| compound | space group | method | result | lab value |
|---|---|---|---|---|
| Ag2HgGeSe3S | P1, No. 1 | r²SCANh | optical dielectric constant 7.76; wavenumber of the lowest optical phonon at the Γ point 23 cm-1; highest zone-centre phonon wavenumber with the longitudinal-optical (LO) correction 380 cm-1 | - |
| LiMnVF6 | P321 | HSE06, on the structure from r²SCAN+U | optical dielectric constant 2.35 | - |
| ScGaO3 | P63cm, No. 185 | r2SCAN | optical dielectric constant 4.16 | - |
| ZnAl10O16 | R3m, No. 160 | r²SCAN0 | optical dielectric constant 2.88; wavenumber of the lowest optical phonon at the Γ point 142 cm-1; highest zone-centre phonon wavenumber with the longitudinal-optical (LO) correction 956 cm-1 | - |
| Zn3MnS4 | I-42m | HSE06, on the structure from r²SCAN | optical dielectric constant 5.10 | - |
| MgZn4O5 | Cmc21 | r²SCANh | optical dielectric constant 3.61; wavenumber of the lowest optical phonon at the Γ point 104 cm-1; highest zone-centre phonon wavenumber with the longitudinal-optical (LO) correction 648 cm-1 | - |
| strontium thioaluminate | Fddd, No. 70 | r²SCANh | optical dielectric constant 4.15; wavenumber of the lowest optical phonon at the Γ point 70 cm-1; highest zone-centre phonon wavenumber with the longitudinal-optical (LO) correction 532 cm-1 | - |
| Sr2Nb2O7 | P-1 | r2SCAN | optical dielectric constant 3.74; wavenumber of the lowest optical phonon at the Γ point 49 cm-1; highest zone-centre phonon wavenumber with the longitudinal-optical (LO) correction 849 cm-1 | - |
| silicon dicarbodiimide | Pn-3m, No. 224 | HSE06 | optical dielectric constant 2.43; wavenumber of the lowest optical phonon at the Γ point -39 cm-1; highest zone-centre phonon wavenumber with the longitudinal-optical (LO) correction 2485 cm-1 | - |
| GdTiSbO6 | P312, No. 149 | HSE06, on the structure from r²SCAN+U | optical dielectric constant 4.05 | - |
| copper aluminum ditelluride | I-42d, No. 122 | r2SCAN | optical dielectric constant 8.58 | - |
| BeTe | F-43m | r2SCAN | optical dielectric constant 6.90 | electronic permittivity 7 (zinc blende, 298 K, infrared reflection) |
| LaPaS4 | R-3m | r²SCANh | optical dielectric constant 7.96; wavenumber of the lowest optical phonon at the Γ point 74 cm-1; highest zone-centre phonon wavenumber with the longitudinal-optical (LO) correction 344 cm-1 | - |
| BaBiO2(NO3) | Cm, No. 8 | r²SCANh | optical dielectric constant 3.26; wavenumber of the lowest optical phonon at the Γ point 17 cm-1; highest zone-centre phonon wavenumber with the longitudinal-optical (LO) correction 1521 cm-1 | - |
| SrCaCuO3 | Imm2, No. 44 | HSE06, on the structure from r²SCAN+U | optical dielectric constant 4.19 | - |
| GaAlN2 | Pna21 | r2SCAN | optical dielectric constant 4.75; wavenumber of the lowest optical phonon at the Γ point 164 cm-1; highest zone-centre phonon wavenumber with the longitudinal-optical (LO) correction 851 cm-1; dielectric factor 1/ε∞ − 1/ε0 in the Fröhlich coupling 0.0989 | Al0.5Ga0.5N (alloy, P63mc): electronic permittivity 4.4 (film, in the basal plane, infrared ellipsometry) |
| strontium gallate | P21/c, No. 14 | r²SCANh | optical dielectric constant 3.06; wavenumber of the lowest optical phonon at the Γ point 53 cm-1; highest zone-centre phonon wavenumber with the longitudinal-optical (LO) correction 799 cm-1 | - |
| BaY2F8 | C2/m | r²SCAN0 | optical dielectric constant 2.32; wavenumber of the lowest optical phonon at the Γ point 77 cm-1; highest zone-centre phonon wavenumber with the longitudinal-optical (LO) correction 516 cm-1 | - |
| NaGaGe2O6 clinopyroxene | - | r²SCANh | optical dielectric constant 3.16; wavenumber of the lowest optical phonon at the Γ point 94 cm-1; highest zone-centre phonon wavenumber with the longitudinal-optical (LO) correction 974 cm-1 | - |
| B3 beryllium sulfide | - | r2SCAN | optical dielectric constant 4.93; wavenumber of the lowest optical phonon at the Γ point 560 cm-1; highest zone-centre phonon wavenumber with the longitudinal-optical (LO) correction 671 cm-1 | - |
| Ba3Lu4O9 | R3, No. 146 | r2SCAN | optical dielectric constant 4.03 | - |
| beta-gallium(III) selenide | Cc, No. 9 | r²SCANh | optical dielectric constant 6.56; wavenumber of the lowest optical phonon at the Γ point 56 cm-1; highest zone-centre phonon wavenumber with the longitudinal-optical (LO) correction 304 cm-1 | Ga2Se3 (phase not stated): electronic permittivity 8.9 |
| Mg3WO6 | R-3, No. 148 | r²SCAN+U | optical dielectric constant 3.75; wavenumber of the lowest optical phonon at the Γ point 101 cm-1; highest zone-centre phonon wavenumber with the longitudinal-optical (LO) correction 862 cm-1; lowest polar phonon frequency 101 cm-1; static birefringence Δn(0) 0.826 | - |
| V3MoO6 | R3, No. 146 | HSE06, on the structure from r²SCAN+U+rVV10 | optical dielectric constant 6.72 | - |
| Li2NiMn(PO4)2 | Pmc21, No. 26 | HSE06, on the structure from r²SCAN+U | optical dielectric constant 2.91 | - |
| Ca2Ni3O8 | C2/m | r2SCAN | optical dielectric constant 7.14; wavenumber of the lowest optical phonon at the Γ point 200 cm-1; highest zone-centre phonon wavenumber with the longitudinal-optical (LO) correction 716 cm-1 | - |
| Li2GeN2 | P21/c, No. 14 | r²SCANh | optical dielectric constant 4.34; wavenumber of the lowest optical phonon at the Γ point 83 cm-1; highest zone-centre phonon wavenumber with the longitudinal-optical (LO) correction 855 cm-1 | - |
| NaNbO2 | P63/mmc, No. 194 | r²SCANh | optical dielectric constant 7.59; wavenumber of the lowest optical phonon at the Γ point 80 cm-1; highest zone-centre phonon wavenumber with the longitudinal-optical (LO) correction 719 cm-1 | - |
| SrP | P-62m | r2SCAN | optical dielectric constant 6.64; wavenumber of the lowest optical phonon at the Γ point 105 cm-1; highest zone-centre phonon wavenumber with the longitudinal-optical (LO) correction 425 cm-1 | - |
| zinc-blende gallium phosphide | F-43m, No. 216 | r²SCANh | optical dielectric constant 8.88; wavenumber of the lowest optical phonon at the Γ point 364 cm-1; highest zone-centre phonon wavenumber with the longitudinal-optical (LO) correction 403 cm-1 | electronic permittivity 9.11 (zincblende, 300 K, derived from refractive index data) |
| Gd2MgO4 | Pnma, No. 62 | HSE06, on the structure from r²SCAN | optical dielectric constant 3.88 | - |
| Bi4Ta2O11 | P-1 | r²SCANh | optical dielectric constant 5.33; wavenumber of the lowest optical phonon at the Γ point 43 cm-1; highest zone-centre phonon wavenumber with the longitudinal-optical (LO) correction 916 cm-1 | - |